Calculated properties

At the DD-r2SCANH level, a neutral V_Se center (site 6 of 6) in Mg₃CdZn₂Se₆ (#8) (36-site supercell) shows a computed max. energy gap near EF of 3.272 eV and a computed HOMO-LUMO gap of 3.272 eV.

At the HSE06 hybrid DFT level, a neutral V_O center (4-fold site) in A-type Pm₂O₃ (30-site supercell) (remark: 4f levels left out) shows a computed max. energy gap near EF of 3.459 eV and a computed HOMO-LUMO gap of 1.528 eV.

At the GW (G0W0 from r2SCAN) level, Y substituting for La in MgLa2GeO6 (R-3) (1 in 8) shows a computed max. energy gap near EF of 7.295 eV and a computed HOMO-LUMO gap of 7.295 eV.

According to HSE06 hybrid DFT, a Ti_Cr center (site 1 of 3) in TlCr₅Se₈ (#2) (1 of 10 replaced) (remark: doubtful) has a computed max. energy gap near EF of 0.826 eV.

According to rMS-RPBEl, In₅GaP₅As (#25) has a computed max. energy gap near EF of 0.759 eV and a computed HOMO-LUMO gap of 0.759 eV.

At the rMS-RPBEl level, a neutral Hᵢ center in MnAuO₃ (#11) (30-site supercell) (remark: not the ground state) shows a computed max. energy gap near EF of 0.316 eV and a computed HOMO-LUMO gap of 0.000 eV.

At the HSE06 hybrid DFT level, Ga₅AlP₃Sb₃ (#25) shows a computed max. energy gap near EF of 0.959 eV and a computed HOMO-LUMO gap of 0.959 eV.

At the HSE06 hybrid DFT level, an In_Fe center in LiLa₂FeO₆ (#148) (1 of 4 replaced) (remark: not the ground state) shows a computed max. energy gap near EF of 1.402 eV, a computed HOMO-LUMO gap of 0.707 eV, a total spin moment per cell of 7 μ_B and a largest atomic spin magnetic moment of 2.738 μ_B.

Experimentally, undoped MgMoO4 (C2/m) has a band gap of 4.97 eV (single crystal, optical absorption edge). According to HSE06 hybrid DFT, a Sc_Mg center in wolframite-type MgMoO₄ (1 of 4 replaced) has a computed max. energy gap near EF of 2.856 eV, a computed HOMO-LUMO gap of 0.701 eV, a total spin moment per cell of 1 μ_B and a largest atomic spin magnetic moment of 0.347 μ_B.

According to HSE06 hybrid DFT, As substituting for Po in SrPo (Fm-3m) (1 in 16) has a computed max. energy gap near EF of 1.773 eV.

At the HSE06 hybrid DFT level, a neutral O vacancy (next to 3 Al and 1 Li) in LiAl5O8 (P4332) (56-atom cell) shows a computed max. energy gap near EF of 4.917 eV and a computed HOMO-LUMO gap of 4.917 eV.

At the HSE06 hybrid DFT level, a neutral Clᵢ center in RbLiPbCl₆ (#149) (27-site supercell) shows a computed max. energy gap near EF of 2.967 eV, a computed HOMO-LUMO gap of 0.953 eV, a total spin moment per cell of 1 μ_B and a largest atomic spin magnetic moment of 0.230 μ_B.